Simulation summary

Within HSE, ZnCdBeSe₃ (space group Imm2) (-2.4% uniaxial strain along [010]) is found to have an atomic volume of 22.4 A^3/atom.

In the lab, GdVO4 (I41/amd) shows a volume of 13.63 Å³/atom (diffraction). Within PET-OMat-S (machine-learned potential), GdVO4 (space group P4/nbm) is found to have an atomic volume of 12.5 A^3/atom.

In₄Co₃FeTi₈ (space group P1) was studied in HSE, where its atomic volume equals 16.6 A^3/atom.

Within DFT-LDA, ZnCuPtSc (space group F4̄3m) is found to have an atomic volume of 14.5 A^3/atom.

As measured, C18H10Br2N2O4 (P21/c) has a volume of 11.87 Å³/atom (293 K, diffraction). Within PET-MAD-S 1.6+D3(BJ) (machine-learned potential), C₁₈H₁₀Br₂N₂O₄ (space group P2₁/c) is found to have an atomic volume of 11.1 A^3/atom.

Within r²SCAN, C₃Si₇ (space group Cm) (+1.6% biaxial strain in the (001) plane) is found to have an atomic volume of 13.9 A^3/atom.

Within r²SCAN+D3(BJ)-ATM, Cu₃CS₄ (space group I4̄2m) (+0.5% uniaxial strain along [001]) is found to have an atomic volume of 15.2 A^3/atom.

MnSc₂Mg₂S₆ (space group C2/m) was studied in r²SCAN, where its atomic volume equals 19.4 A^3/atom.

In experiments on Cr2N (P-31m), the volume is 9.97 Å³/atom (diffraction). Within r²SCAN, β-Cr₂N (space group P3̄1m) is found to have an atomic volume of 9.5 A^3/atom.

In the lab, unstrained ZnTa2O6 (Pbcn) shows a volume of 11.32 Å³/atom (diffraction). ZnTa2O6 (space group C2) (+1.2% biaxial strain in the (001) plane) was studied in PET-MAD-S 1.6 (machine-learned potential), where its atomic volume equals 12.5 A^3/atom.

Cu₃ScO₆ (space group Cmmm) (-1.5% uniaxial strain along [010]) was studied in r²SCAN, where its atomic volume equals 10.2 A^3/atom.

MnTl₂SiS₄ (space group I4̄2m) was studied in HISS, where its atomic volume equals 24.1 A^3/atom.